DFT results

[AM05] Te (Pm-3m), pressure: 1.5 GPa: N(E) within ~0.2 eV of EF = 0.540 states/eV per atom, Fermi velocity averaged over the Fermi surface = 16.19 10⁵ m/s, intraband plasma frequency ωp (isotropic average) = 11.10 eV, mean ρ0 × λ over crystal directions = 6.475 10⁻¹⁶ Ω m²
[HSE06] Al2Fe3Ga (P4/mmm), biaxially strained by -1.2% in the (001) plane: N(E) within ~0.2 eV of EF = 0.295 states/eV per atom, spin polarization near EF = -45.39 %, largest single-site spin moment (m_max) = 2.745 μ_B, E_strained − E_unstrained = 53.62 meV per atom, mean in-plane stress σ∥ (positive = tensile) = -12.83 GPa
[rVV10] ZrVS4 (Cm): N(E) within ~0.2 eV of EF = 0.428 states/eV per atom, spin polarization near EF = 74.61 %, polycrystalline shear modulus in the Voigt-Reuss-Hill approximation = 20.85 GPa, polycrystalline Young's modulus (Hill) = 54.69 GPa, largest single-site spin moment (m_max) = 0.940 μ_B, isotropic Poisson ratio (VRH) = 0.312
[LDA] Ba2NSbZn (P4/mmm) (remark: doubtful): N(E) within ~0.2 eV of EF = 0.585 states/eV per atom
[r²SCAN] N3TaW2 (R32): N(E) within ~0.2 eV of EF = 0.456 states/eV per atom, intraband plasma frequency ωp (isotropic average) = 6.643 eV, Drude ħω_p (ab-plane component) = 6.548 eV, c-axis Drude plasma frequency = 6.830 eV, mean ρ0 × λ over crystal directions = 7.089 10⁻¹⁶ Ω m², in-plane ρ0 × λ (⊥ c) = 7.205 10⁻¹⁶ Ω m²
[HSE06] Se6SnTaTi (P3m1): N(E) within ~0.2 eV of EF = 0.264 states/eV per atom
[r²SCAN] BPPt4 (P4/mmm): N(E) within ~0.2 eV of EF = 0.268 states/eV per atom, intraband plasma frequency ωp (isotropic average) = 6.133 eV, Drude ħω_p (ab-plane component) = 5.283 eV, c-axis Drude plasma frequency = 7.552 eV, mean ρ0 × λ over crystal directions = 11.71 10⁻¹⁶ Ω m², in-plane ρ0 × λ (⊥ c) = 17.20 10⁻¹⁶ Ω m²
[r2SCAN-L] F2Mn2OSe2Sr2 (I4/mmm), pressure: 12 GPa (remark: doubtful): N(E) within ~0.2 eV of EF = 0.193 states/eV per atom
[PBEsol] Au2Co2Mo (P-3m1): N(E) within ~0.2 eV of EF = 1.009 states/eV per atom, spin polarization near EF = -19.25 %, polycrystalline shear modulus in the Voigt-Reuss-Hill approximation = 38.47 GPa, polycrystalline Young's modulus (Hill) = 107.7 GPa, c11 = 253.5 GPa, c12 = 174.8 GPa
[revTPSS] AlPd2Zr (Fm-3m), constrained to the ZrPd2In lattice: N(E) within ~0.2 eV of EF = 0.711 states/eV per atom, Fermi velocity averaged over the Fermi surface = 3.904 10⁵ m/s
[r²SCAN] AuMnPt6 (Fm-3m) (remark: not the ground state; doubtful): N(E) within ~0.2 eV of EF = 0.840 states/eV per atom
[HSE06] Fe4Ir (I4/m), +3% uniaxial deformation along [110]: N(E) within ~0.2 eV of EF = 0.352 states/eV per atom, spin polarization near EF = -35.69 %, largest single-site spin moment (m_max) = 3.227 μ_B, E_strained − E_unstrained = 5.208 meV per atom, uniaxial tensile stress (negative in compression) = 4.321 GPa
[HISS] RuO2 (P42/mnm): N(E) within ~0.2 eV of EF = 0.090 states/eV per atom
[HSE12s] Pd5Sn (C2/m), +3% biaxial (010) strain at constant perpendicular cell length: N(E) within ~0.2 eV of EF = 0.367 states/eV per atom, E_strained − E_unstrained = 26.71 meV per atom, mean in-plane stress σ∥ (positive = tensile) = 8.444 GPa
[PBEsol] TiW6Ga (Amm2) (remark: doubtful: the average over energy may be far from the value at the Fermi level itself, and can even change the other way): N(E) within ~0.2 eV of EF = 0.730 states/eV per atom
[AM05] GeMnSr (P4/nmm): N(E) within ~0.2 eV of EF = 0.679 states/eV per atom, spin polarization near EF = -31.53 %, largest single-site spin moment (m_max) = 2.265 μ_B [expt.: ordered moment = 3.29 μB (powder, for Mn, neutron diffraction)]
[SCAN] K2NbO6Ti (Fm-3m): N(E) within ~0.2 eV of EF = 0.477 states/eV per atom
[r²SCAN] AsGa3N2 (I-4m2): N(E) within ~0.2 eV of EF = 0.073 states/eV per atom
[BEEF-vdW] AuGaMgY (F-43m): N(E) within ~0.2 eV of EF = 0.334 states/eV per atom, Fermi velocity averaged over the Fermi surface = 8.394 10⁵ m/s
[r²SCAN] CSn9 (R3m): N(E) within ~0.2 eV of EF = 0.196 states/eV per atom
[PBEsol] Al4Cu2Pt (Cmmm): N(E) within ~0.2 eV of EF = 0.186 states/eV per atom
[HSE06] NZr3 (R-3c): N(E) within ~0.2 eV of EF = 0.613 states/eV per atom
[PBEsol] AgAuNa2Te2 (P-6m2): N(E) within ~0.2 eV of EF = 0.029 states/eV per atom, polycrystalline shear modulus in the Voigt-Reuss-Hill approximation = 12.45 GPa, polycrystalline Young's modulus (Hill) = 33.24 GPa, c11 = 97.95 GPa, c12 = 66.64 GPa, c13 = 13.62 GPa
[HSE06] Al4Pt2Ru (R-3m), [0001] axis strained by +2%, remaining dimensions unchanged: N(E) within ~0.2 eV of EF = 0.205 states/eV per atom, E_strained − E_unstrained = 5.612 meV per atom, uniaxial tensile stress (negative in compression) = 5.771 GPa
[LDA] AgSnTi6 (P-6m2) (remark: doubtful: the average over energy may be far from the value at the Fermi level itself, and can even change the other way): N(E) within ~0.2 eV of EF = 1.268 states/eV per atom
[HSEsol] Ga2LaTi2 (I4/mmm): N(E) within ~0.2 eV of EF = 0.618 states/eV per atom, spin polarization near EF = -2.25 %, largest single-site spin moment (m_max) = 1.059 μ_B
[MS2] MgTiGa2 (P4/mmm), +1.6% uniaxial strain along [001]: N(E) within ~0.2 eV of EF = 0.363 states/eV per atom, Fermi velocity averaged over the Fermi surface = 5.483 10⁵ m/s, E_strained − E_unstrained = 1.686 meV per atom, uniaxial tensile stress (negative in compression) = 2.338 GPa
[SCAN] β-Sn, +1% uniaxial deformation along [001]: N(E) within ~0.2 eV of EF = 0.453 states/eV per atom, Fermi velocity averaged over the Fermi surface = 13.19 10⁵ m/s, E_strained − E_unstrained = 0.609 meV per atom, uniaxial tensile stress (negative in compression) = 0.685 GPa
[rSCAN] CN2Ti3 (P-3m1): N(E) within ~0.2 eV of EF = 0.374 states/eV per atom
[HSE06] Sc2ZnZr (P4/mmm) (remark: doubtful: the average over energy may be far from the value at the Fermi level itself, and can even change the other way): N(E) within ~0.2 eV of EF = 0.739 states/eV per atom
[PBEsol] CTaZr3 (Pm-3m), constrained to the Ti3TaC lattice: N(E) within ~0.2 eV of EF = 0.673 states/eV per atom
[PBEsol+SOC] TiHf (P4/mmm): N(E) within ~0.2 eV of EF = 1.815 states/eV per atom